Calculated properties

[HSE06@PBE] orthorhombic magnesium silicon nitride(0 1 0) slab [#33], 6.5 Å thick layer: calculated lowest direct bandgap = 4.348 eV; vs lab value: MgSiN2 (Pna21): smallest direct gap = 6.35 eV (film, optical transmittance)
[PET-OMat-S+D3(BJ) (machine-learned potential)] In2Ga6Te3Se5 [#156]: isotropic shear modulus μ (Hill approximation) = 16.54 GPa, VRH Young's modulus = 41.52 GPa, C11 = 75.27 GPa, C12 = 21.95 GPa, C13 = 10.08 GPa, C33 = 37.73 GPa
[PBE] NaLiTaNbS6 [#146]: CBM effective mass = 0.61 mₑ
[PBE+D3(BJ)] GeS2 (germanium(IV) sulfide) [#137]: calculated VBM–CBM gap = 1.04 eV; vs lab value: GeS2 (phase not stated): band gap = 3.4 eV
[LDA] InGa3O6 [Pc] (remark: doubtful: it includes the strain energy of another functional's geometry): formation energy referenced to the Pbcn phases of In2O3 and Ga2O3 = 15.54 meV atom⁻¹
[PBEsol] GaAlAsSb [#160], tellurium at the arsenic position (TeAs), substituted fraction x = 1/7: lattice constant a = 4.205 angstrom, cell parameter along the c axis = 20.67 angstrom, mean distance between the dopant and its 4 nearest neighbours = 2.755 angstrom, relative variation of the volume per atom = 2.406 %
[PBE] wurtzite magnesium telluride(11-20) slab, 6.9 Å thick layer: valence band maximum below the vacuum level = 5.77 eV
[PBE+D3(BJ)] diamond-cubic Ge [Fd-3m], (001) surface, 21.3 Å film, hydrogen-capped (remark: doubtful: it includes the strain energy of another functional's geometry): E_surf with the bulk solid and H2 molecules as reference states = 0.791 J/m2